Computed values

monoclinic Lu6Se5 [C2/m] was studied in r²SCAN, where its volume equals 23.2 Å³/atom. trigonal SrMn2Te3 [P-3m1] was studied in r²SCAN (remark: not the ground state), where its volume equals 29.1 Å³/atom. Mo5Cr [C2/m] was studied in GGA-PBEsol, where its volume equals 14.7 Å³/atom. InSb [Cmcm] (+1% biaxial strain in the (100) plane) was studied in MS-PBEl, where its volume equals 28.5 Å³/atom. Measurements on unstrained InSb (F-43m) find a volume of 33.85 Å³/atom (diffraction). tetragonal AgSn2Sb [P4/mmm] was studied in r²SCAN, where its volume equals 26.5 Å³/atom. Within PET-OMat-S (machine-learned potential), trigonal Sr3Pb3N2Bi2 [P-3m1] (at p = 3 GPa) is found to have a volume of 26.6 Å³/atom. cubic HfNbIr6 [Fm-3m] was studied in r²SCAN, where its volume equals 15.1 Å³/atom. rhombohedral ScSb3Se6 [R-3m] ((0001) in-plane biaxial strain of -0.5%) was studied in rev-vdW-DF2, where its volume equals 26.4 Å³/atom.